Benchmark for Sr2PdO3 (Immm)

Volume: measured: 15.05 Å³/atom (diffraction) | calculated: GAM 16.02 Å³/atom; CHGNet 0.3.0 (machine-learned potential) 15.56 Å³/atom; r²SCAN 15.08 Å³/atom; PET-OMat-S+D3(BJ) (machine-learned potential) 15.06 Å³/atom; PET-MAD-S 1.6 (machine-learned potential) 15.08 Å³/atom; SevenNet-0 (machine-learned potential) 15.58 Å³/atom; HSE 15.02 Å³/atom; rev-vdW-DF2 15.24 Å³/atom; MACE-MPA-0 (machine-learned potential) 15.63 Å³/atom; GGA-PBEsol 14.81 Å³/atom; LDA 14.35 Å³/atom; PET-OMAD-S (machine-learned potential) 14.75 Å³/atom; PET-OMat-S (machine-learned potential) 15.52 Å³/atom; GGA-PBE 15.53 Å³/atom
Density: measured: 6.06 g/cm³ (X-ray density, X-ray powder diffraction) | calculated: r2SCAN+rVV10 6.13 g/cm³; GGA-PBE 5.876 g/cm³; r²SCAN 6.05 g/cm³; GGA-PBEsol 6.161 g/cm³; HSE 6.08 g/cm³